First-principles data

Crystal  Space group  measured  Functional  Remark  Theoretical band gap Eg [eV]
cubic RbTaF₆  No. 225  -  DFT-r2SCAN  -  7.26
tetragonal MgAlCrO₄  No. 115  -  r²SCANh  -  4.85
tetragonal URhC₂  No. 129  -  DFT-r2SCAN  -  0.00
hexagonal CaTe  No. 194  CaTe (Fm-3m): optical gap 4.1 eV  DFT-PBE  -  1.65
trigonal Pb₃NbS₆  No. 163  -  DFT-r2SCAN  -  0.00
Rb2O  P-6  -  an optimally tuned hybrid with spin-orbit coupling  -  3.70
orthorhombic SrNd₂O₄  No. 62  -  DFT-HSE06  4f levels left out  4.75
Sm2Rh7  R-3m  -  DFT-PBE  4f levels left out  0.00